[B3LYP] tetragonal Ca12Al14O33 in I-4 (remark: the highest polar mode's): ν_TO(Γ) = 919 cm⁻¹
[HSE06, corrected for spin-orbit coupling] CsBa2SnS4Cl in P21/c: enthalpy of formation = -1.72 eV/atom
[revTPSS] rhombohedral CdCl2 in R-3m (remark: it relaxed far from the starting structure): V/N = 31.8 Å^3/atom [experimental value: volume 24.94 Å³/atom (diffraction)]
[HSEsol] barringerite (Fe2P): enthalpy of formation = -0.28 eV/atom [experimental value: formation enthalpy -39 kcal/mol (298 K)]
[MS2] hcp Y in P63/mmc: elastic constant C33 = 82.4 GPa, elastic constant C44 = 30.3 GPa, elastic constant C66 = 28.1 GPa [experimental value: C33 76.9 GPa (hcp, single crystal, 300 K), C44 24.3 GPa (hcp, 300 K), C66 24.7 GPa (hcp, 300 K)]
[r2SCAN+D3] D8m Mo5Si3: magnetic moment per atom = 0.00 μB/atom
[PBE0] gray tin (Sn) (remark: the same as without the splitting, since it has no polar mode): NAC-corrected ω_max at Γ = 193 cm⁻¹ [experimental value: zone-centre LO phonon 6 THz (α (diamond type))]
[r2SCAN+D4] hcp Re in P63/mmc: longitudinal acoustic velocity (v_L) = 5.51 km/s, transverse sound velocity = 2.94 km/s, Debye temperature (Θ_D) = 399 K [experimental value: longitudinal speed of sound 5360 m/s, or 5.36 km/s (hcp, 293 K), transverse speed of sound 2930 m/s (hcp), Debye temperature 415 K (calorimetric, low-temperature specific heat)]